First-principles data

formula  space group  case  method  remark  result  experiment
TiFe  Pm-3m, No. 221  r²SCAN geometry  LAK + Boltzmann transport with a constant relaxation time  the same calculation in r2SCAN missed its lab check on Hall coefficients for a constant mean free path  initial slope dρ_H/dB of the ordinary Hall resistivity at 295 K (negative if electron-like) 8.63 ×10⁻¹⁰ m³/C  -
gaseous YH2  -  name: yttrium dihydride  ωB97M-V//ωB97X-D3(BJ)  not checked against measurements  vertical ionization energy 6.21 eV; adiabatic ionisation energy 6.14 eV; vertical electron affinity (VEA) 0.76 eV; electron affinity (adiabatic) 0.82 eV; first VDE of the corresponding monoanion 0.84 eV  -
4H-SiC  -  defect pair of O at the C position and an interstitial O atom (O<sub>C</sub>–O<sub>i</sub>), 4H phase, S = 1/2 center at the C h site, net charge +1 e, local symmetry close to Cs  DD-PBE0 on HSE06 geometries  this charge is never the stable one  N↑ − N↓ summed over all C atoms 0.21 electrons; N↑ − N↓ summed over all O atoms 0.11 electrons; N↑ − N↓ summed over all Si atoms 0.67 electrons  -
Ni2Al3  P-3m1  (11-21) surface, outer planes as cut: Ni/Al/Ni/Al at depths of 0.0/0.3/0.5/0.9 Å, axes: 4.0 × 4.0 × 4.9 Å  rev-vdW-DF2  not checked against measurements  vacuum work function 4.59 eV  -
gas-phase dissociation Ir(OMe)2⁻ → Ir(OMe) + OCH3⁻  -  -  ωB97M-V//ωB97X-D3(BJ)  not checked against measurements  0 K dissociation energy 3.77 eV  -
Ga-doped tetragonal (P42/nmc) ZrO<sub>2</sub> with Ga on 6.25% of cation sites and compensating vacancies on 1.56% of O sites  -  in-plane cell vectors of the polar phase's (111) plane scaled by +1% biaxial strain, own orientation of lowest energy, one special quasi-random Zr<sub>30</sub>Ga<sub>2</sub>O<sub>63</sub> cell  LDA  the same calculation in r2SCAN+rVV10 missed its lab check  tr(ε^S)/3 (static, relative) 43.3; clamped static out-of-plane κ for a fourfold axis about 55° to the film normal 33.4; lowest principal static dielectric constant at constant strain 20.7; intermediate principal static dielectric constant at constant strain 43.1; ε<sub>max</sub>^S (static, largest principal value) 66.1  -
Ti(N(CH3)2)Cl2 adsorbed on Si-terminated C54-TiSi2(111) precovered with 17.6 Si per nm²  -  1.36 nm² cell  RPBE//rev-vdW-DF2  the same calculation in rev-vdW-DF2 missed its lab check on clean surfaces; the surface itself rearranges; the layer rearranges into a lower form than its reference; the layer has a lower arrangement that the search missed; the search may have missed a lower arrangement of the layer  formation energy E<sub>f</sub> with respect to solid titanium and gaseous CH<sub>4</sub>, NH<sub>3</sub>, HCl and H<sub>2</sub> -1.01 eV; shift in adsorption energy vs. the clean surface (positive if weaker) 0.04 eV  -
bare TiN(100) surface  -  reaction Hf(NMe2)3* → Hf(NMe2)2* + NMe2* (further dissociation; following Hf(NMe2)4 → Hf(NMe2)3* + NMe2*; the grafted Hf is bonded to one N of the surface), 1.16 nm² simulation cell  transition-state theory on RPBE//r2SCAN+rVV10  not checked against measurements; its electronic state is in doubt  log10 of the rate constant in s⁻¹ at 100 °C -7.4; log10 of the rate constant in s⁻¹ at 200 °C -3.1; log10 of the rate constant in s⁻¹ at 300 °C -0.2; log10 of the rate constant in s⁻¹ at 400 °C 1.8  -
the 180° domain wall on (31-40) in wurtzite CuBr  -  an IDB* with a kink every 3½ cells, whose step moves those kinks, at -3% biaxial strain across the polar axis  LDA on r2SCAN+rVV10 geometries  not checked against measurements; the cell's two walls may interact  domain-wall energy -36.2 mJ/m²  -
ZnTe  -  interstitial W atom (W<sub>i</sub>)  r2SCAN+rVV10  this charge state isn't settled  shortest W–Zn bond length, q = -2 2.52 angstrom  -
Pt<sub>2</sub>Si  I4/mmm, No. 139  (110) face, outer planes as cut: Pt2/Si/Pt2/Si at depths of 0.0/1.4/2.8/4.2 Å, axes: 4.0 × 4.0 × 6.0 Å  optB88-vdW//rev-vdW-DF2  not checked against measurements  vacuum work function 5.60 eV  Pt2Si (I4/mmm): work function = 5.17 eV (photoemission in ultrahigh vacuum)
the second transition state in the aqueous cleavage of the Si-F bond of Si(OSiH3)3-F (a cluster model of fluorinated SiO2) by NH3  -  3 further explicit waters, etchant at 1 mol/L, associative path; at this point: Si-F breaks  B3LYP-D4/C-PCM  -  length of the Si–F bond to the leaving group 2.360 angstrom; magnitude of the imaginary wavenumber 120 1/cm  -